Computed values

Cu4BrCl3 [P-43m] by GFN1-xTB (tight binding) => volume 21.7 Å³ per atom
Bi2Te3-type In2Te3 by PBE+D3(BJ) => volume 30.0 Å³ per atom; vs measured: In2Te3 (F-43m): volume 35.18 Å³/atom (diffraction)
HfVSe4 [P2/m] by PBE+D3(BJ) => volume 21.5 Å³ per atom
Zn5Se2Te3 [R3m] by Stillinger-Weber (force field) => volume 26.1 Å³ per atom
ScGaInN3 [Pm] by PET-OMat-S (machine-learned potential) => volume 11.9 Å³ per atom
ZnCdGeSiO6 [Pc] by PBEsol => volume 9.4 Å³ per atom
Sc2CuAl [Fm-3m] by LDA => volume 17.5 Å³ per atom
HfSn2GeO8 [P2/m] by PBE => volume 12.0 Å³ per atom
BiSbSeTe2 [Cm] by r2SCAN => volume 33.2 Å³ per atom
K5NaSb2 [P3m1] by r2SCAN => volume 41.1 Å³ per atom
NbVN2 [P-6m2] by PET-OMat-S (machine-learned potential) => volume 9.8 Å³ per atom
Ge3Si2C [P3m1] by PET-OMAD-S (machine-learned potential) => volume 17.9 Å³ per atom
In3Ga3Sb5P [P31m] by PET-OMat-S+D3(BJ) (machine-learned potential) => volume 30.2 Å³ per atom
PbGePBr [Pmn21] by rev-vdW-DF2 => volume 25.6 Å³ per atom
L10 NiCu by PBEsol => volume 10.9 Å³ per atom
Ga2PAs [P3m1] by r2SCAN => volume 21.5 Å³ per atom